Simulation summary

With DFT (PBEsol), we obtain for a sheet of W2Se3S a computed lowest direct band-gap energy E_dir of 1.583 eV.
In the lab, unstrained LaScO3 (Pnma) shows a band gap of 6.0 eV (onset of optical conductivity). Calculations on LaScO3 [P63/mmc] (+1% uniaxial strain along [0001]) with r2SCAN+rVV10 yield a computed energy gap of 3.67 eV.
With r2SCAN meta-GGA, we obtain for ordered PbZr0.5Ti0.5O3 [P4/mmm] (external pressure of 3 GPa) a relative volume change of -1.621 %.
With DFT (PBEsol), we obtain for fluorite-type ScH2 (+3% biaxial (001) strain at constant perpendicular cell length) a N(E) within ~0.2 eV of EF of 0.249 states/eV per atom, an average Fermi velocity of 5.405 10⁵ m/s, a strain-induced change in total energy of 10.70 meV/atom and an average in-plane normal stress (+ tensile, − compressive) of 6.429 GPa.
With DFT (PBEsol), we obtain for PdFe [P63/mmc] (+2% isotropic strain within the (0001) plane) a strain perpendicular to the (0001) plane of -1.313 %.
With r2SCAN meta-GGA, we obtain for TiWO4 [Cmmm] (remark: doubtful: it includes the strain energy of another functional's geometry) a ΔEf of -2.64 eV per atom.
Calculations on Ni2PtFe [P4mm] with rSCAN yield a N(E) within ~0.2 eV of EF of 1.040 states/eV per atom, an average Fermi velocity of 3.245 10⁵ m/s, a spin polarisation in the vicinity of the Fermi level of -67.58 % and a largest atomic spin magnetic moment of 3.100 μB.
Calculations on CuAu-I-type GaSb0.5As0.5 (+1.6% isotropic strain within the (110) plane) with DFT (PBE) yield a strain perpendicular to the (110) plane of -1.440 %.